According to LDA, a freestanding sheet of TaNI has a mean density of states in a window of roughly ±0.2 eV centred on EF of 0.482 states/eV per atom.
At the LDA level, NiSiH6 in P4/mmm shows a mean density of states in a window of roughly ±0.2 eV centred on EF of 0.164 states/eV per atom.
According to r2SCAN, B2 ruthenium monoaluminide in Pm-3m has a mean density of states in a window of roughly ±0.2 eV centred on EF of 0.757 states/eV per atom, a mean Fermi velocity ⟨vF⟩ of 5.815 10⁵ m/s and a melting temperature Tm of 2609 K. In experiments on RuAl (Pm-3m), the melting point is 2306 K.
According to PBEsol, Au2SrSnO4 in P-3m1 (remark: doubtful: the average over energy may be far from the value at the Fermi level itself, and can even change the other way) has a mean density of states in a window of roughly ±0.2 eV centred on EF of 0.675 states/eV per atom.
According to PBEsol, Fe7Pd in Cmmm (+1% uniaxial strain along [100]) has a mean density of states in a window of roughly ±0.2 eV centred on EF of 0.936 states/eV per atom, a spin polarization around the Fermi energy of -2.38 % and a max. atomic spin moment ms of 2.695 μ_B.
According to WC, tungsten triselenide in P4/nmm (remark: doubtful) has a mean density of states in a window of roughly ±0.2 eV centred on EF of 0.304 states/eV per atom.
According to PBEsol, TaSi2C3 in P3m1 ((0001) in-plane biaxial strain of +0.5%) has a mean density of states in a window of roughly ±0.2 eV centred on EF of 0.389 states/eV per atom, a ΔE vs. the undeformed cell of 0.816 meV atom⁻¹ and a mean biaxial stress (tension positive) of 2.408 GPa.
At the LDA level, LuGa3 in Pm-3m shows a mean density of states in a window of roughly ±0.2 eV centred on EF of 0.401 states/eV per atom.